Calculated properties

With DFT (r2SCAN), we obtain for Sr5Au2O8 (space group I4/mmm, No. 139) (remark: without LO-TO splitting) an ω_max(Γ) of 596 cm-1.

With DFT (r2SCAN), we obtain for MgAl2S4 (space group Pnma) (remark: without LO-TO splitting) an ω_max(Γ) of 507 cm-1.

With DFT (r2SCAN), we obtain for NaCdF3 (space group Pnma, No. 62) (remark: without LO-TO splitting) an ω_max(Γ) of 457 cm-1.

With r2SCAN+rVV10, we obtain for NaIrS2 (space group P6_3/mmc, No. 194) (remark: without LO-TO splitting) an ω_max(Γ) of 356 cm-1.

With r2SCAN+rVV10, we obtain for RbBiSe2 (space group R-3m) (remark: without LO-TO splitting) an ω_max(Γ) of 160 cm-1.

With r2SCAN+rVV10, we obtain for Tl2Hg2ZnSe4 (space group C2/c, No. 15) (remark: without LO-TO splitting) an ω_max(Γ) of 239 cm-1.

Calculations on NdOBr (space group P4/nmm) with r2SCAN+D4 (remark: without LO-TO splitting) yield an ω_max(Γ) of 486 cm-1.

With r2SCAN+rVV10, we obtain for 6R-PbI2 (space group R-3m) (remark: without LO-TO splitting) an ω_max(Γ) of 114 cm-1. In experiments on PbI2 (P-3m1), the highest zone-centre phonon is 93.97 cm⁻¹ (film, Raman spectroscopy).